DFT results

formula	symmetry	system	expt.	functional	result
LuGa3	Pm-3m	-	volume 18.11 Å³/atom (diffraction)	r2SCAN	atomic volume 18.1 Å^3/atom
ScCu2InO4	P-3m1	-	-	LDA	atomic volume 12.6 Å^3/atom
SnGe2SiO8	P2/m	(001) biaxial strain, ε = -1%	-	PBEsol	elastic strain energy 2.223 meV/atom; average in-plane normal stress (+ tensile, − compressive) -3.461 GPa
Au2GeS3	Imm2	-	-	PET-OMat-S (machine-learned potential)	formation energy from the elements -0.04 eV atom⁻¹